Computed values

DFT-r2SCAN gives SrAl2O4 (C2, no. 5) a formation energy of -3.32 eV atom⁻¹. Measurements on SrAl2O4 (P21) find a formation enthalpy of -2325 kJ/mol (298 K, Barin's thermochemical tables).
r2SCAN with the gap of HSE06, with independent particles gives MoO3 (R-3c, no. 167) a film k at 248 nm of 2.41 and a film RI at 248 nm of 2.12.
DFT-r2SCAN gives the (11-20) face of θ-Ni2Si (non-spin-polarized) a surface formation energy of 1.83 J m-2.
DFT-r2SCAN gives SrLa2O4 (I-42d, no. 122) a magnetization M of 0.00 Bohr magnetons per atom.
DFT-r2SCAN predicts that Cu3Mg2TaO6 (C2/m, no. 12) has an atomic volume of 11.8 A^3/atom.
r2SCAN+rVV10 predicts that the (170) face of ZrNiAl2 (Cmcm, no. 63) (non-spin-polarized) has a work function Φ of 3.74 eV.
DFT-r2SCAN predicts that W5PtC4 (P-6m2, no. 187) has a density ρ of 16.77 g/cm3, a signed distance to the hull of all other phases (positive above) of 96 meV per atom, an atomization energy per atom of 7.70 eV atom⁻¹ and an electronic density of states at the Fermi level N(EF) of 0.28 per eV per atom.
fully quasi-harmonic phonons in HSE06 (with r2SCAN's k-mesh correction) predicts that Zn2SiO4 (R-3) has an average linear thermal expansion coefficient at room temperature (HSE06, full QHA) of 1.3 ppm/K. Experiment gives it a linear thermal expansion coefficient of 2.95 10⁻⁶/K (298 to 773 K).
DFT-r2SCAN predicts that Ca3YCuSi7 (P-6m2) has a formation energy of -0.51 eV atom⁻¹.
DFT-r2SCAN predicts that YScZr2N4 (P4/mmm, no. 123) (spin-orbit: if heavy) has a ρph(300 K) along the most conductive axis of 15.53 micro-ohm cm, a ρ_max/ρ_min over crystal directions of 1.09, a phonon-limited resistivity at 77 K from the Ziman formula (r2SCAN, including any spin-orbit correction) of 1.10 micro-ohm cm, a temperature coefficient of the phonon-limited resistivity at room temperature (r2SCAN, with any spin-orbit correction) of 0.453 % per K, a Drude relaxation time at room temperature (r2SCAN, with any spin-orbit correction) of 8.6 fs and a bare plasma frequency from the r2SCAN functional, after any correction for spin-orbit effects of 5.96 eV.
r2SCAN+rVV10 gives the (11-20) surface of InAl3As4 (R3m) a VBM depth below vacuum of 5.47 eV.
r2SCAN+rVV10 predicts that the (110) face of MgIn3ON3 (Pmc21, no. 26) has a surface formation energy of 1.50 J m-2.
DFT-r2SCAN predicts that La3Rh9SiB5 (P-6m2, no. 187) has a rigidity modulus of 90 GPa and a Young's modulus of 234 GPa.
r2SCAN+U gives CuZnAsO4 (R3, no. 146) a formation energy of -1.35 eV atom⁻¹.
DFT-r2SCAN predicts that Ga2GeTe (I-42d, no. 122) has a density ρ of 5.32 g/cm3, a signed distance to the hull of all other phases (positive above) of -19 meV per atom and an atomization energy per atom of 3.20 eV atom⁻¹.
DFT-r2SCAN gives RaNd2BeO5 (I4/mcm, no. 140) (temperature: 300) a maximum directional lattice thermal conductivity at room temperature from the Boltzmann transport equation with r2SCAN of 5.51 W/(m·K), a Tr(κL)/3 of the isotopically pure material at room temperature (BTE, r2SCAN functional) of 5.15 W/(m·K), a four-phonon contribution to the total scattering rate of heat-carrying phonons at room temperature (BTE, r2SCAN) of 4.9 %, a MFP below which phonons contribute 50% of κ_lat at room temperature (r²SCAN, BTE) of 29.6 nm, a BTE-calculated LTC along the a axis at room temperature using r2SCAN of 4.92 W/(m·K) and a lattice thermal conductivity along the b axis at room temperature (BTE, r2SCAN) of 4.92 W/(m·K).
DFT-HSE06 gives Cs2CuNbTe4 (Fddd, no. 70) a calculated band gap of 1.45 eV.
DFT-HSE06 predicts that SnGe5Si4 (P21, no. 4) has a calculated minimum direct band gap of 0.90 eV, a density ρ of 4.37 g/cm3 and a signed distance to the hull of all other phases (positive above) of 46 meV per atom.
r2SCAN+DMFT at 600 K gives RuO2H (P21) (remark: with mostly assumed scattering) an electronic contribution to the thermal conductivity of the paramagnetic phase at 600 K (DMFT) of 3.0 W/(m·K) and a S²σ (paramagnetic, DMFT, T = 600 K) of 4.9 μW/(cm K²).
r2SCAN+rVV10, from the optical spectrum gives Sc2SCl2 (P-3m1, no. 164) an ωp,intra of 3.40 eV.
r2SCAN+rVV10 gives Zr2TiS3Cl3 (Pmmn, no. 59) (wavelength: 633, thickness: 10) an a* (CIE 1976 L*a*b*) of 20, a CIE 1976 colour parameter b* of -2, a C* of 20, a fraction of incident solar radiation absorbed by a flat surface of 63 %, a light transmittance τv of a layer of thickness 10 nm under daylight illumination of 82 % and a photon-energy span of the hyperbolic band of 1.72 eV.
r2SCAN+rVV10 gives MgCd2As2 (I41/acd) a compression modulus of 56 GPa.
r2SCAN+U gives Sr2Pb2CePrCu3O10 (Cm, no. 8) a phonon mean free path at 50% cumulative lattice thermal conductivity at room temperature (BTE, r2SCAN+U) of 3.2 nm and a four-phonon contribution to the total scattering rate of heat-carrying phonons at room temperature (BTE, r2SCAN+U) of 9.7 %.
DFT-HSE06 gives KGa3Al2SnP6 (P63mc, no. 186) an atomic volume of 22.3 A^3/atom.
Meep, on r2SCAN with the gap of HSE06 gives Ga11Ti2V11O48 (P1, no. 1) an extinction ratio of the wire grid at 193 nm of 63.7 dB and a WGP transmittance at 193 nm of 28 %.
a calculation of effective masses (r2SCAN on HSE06's structure, without spin-orbit coupling) predicts that NaBi4Mg2O4F9 (Cmc21, no. 36) has an electron density-of-states effective mass of 0.87 m_0, a density of states effective mass of holes mdh of 5.85 m_0, a mean hole effective mass mh* of 8.33 m_0, a smallest vertical gap to the next band up among states near the conduction band edge of 0.26 eV, a m*e along the lightest axis of 0.45 m_0 and an electron effective mass in the heaviest direction of 23.68 m_0.
a calculation of effective masses (r2SCAN on HSE06's structure, without spin-orbit coupling) gives Sr2H2O (P-3m1, no. 164) an electron density-of-states effective mass of 1.97 m_0, a density of states effective mass of holes mdh of 0.73 m_0, a mean hole effective mass mh* of 0.76 m_0, a smallest vertical gap to the next band up among states near the conduction band edge of 2.43 eV, a m*e along the lightest axis of 0.77 m_0 and an electron effective mass in the heaviest direction of 0.99 m_0.
DFT-r2SCAN predicts that LaLuWB6 (Pbam) has an atomic volume of 11.3 A^3/atom.
Boltzmann equation in r2SCAN+U gives TiVO3 (R3c) a wave-like tunneling fraction of the lattice thermal conductivity at room temperature from the Boltzmann transport equation with r2SCAN+U of 2.38 % and a mean phonon Γ/ω at room temperature (r2SCAN+U BTE) of 1.27 %.
r2SCAN+rVV10 predicts that K4Pt (R-3m) has a compression modulus of 7 GPa.
DFT-HSE06 gives MgCo2O4 (Cmcm, no. 63) a calculated minimum direct band gap of 3.15 eV.
r2SCAN+DMFT at 600 K with no U on the anions and a fixed double counting, paramagnetic, from the conductivity under 0.5 eV predicts that KCo2Sb2 (I4/mmm) (double counting: fixed, bands: r2scan, kelvin: 600, wavelength: 5000) has a DMFT plasma frequency from the optical conductivity below 0.5 eV of 3.01 eV.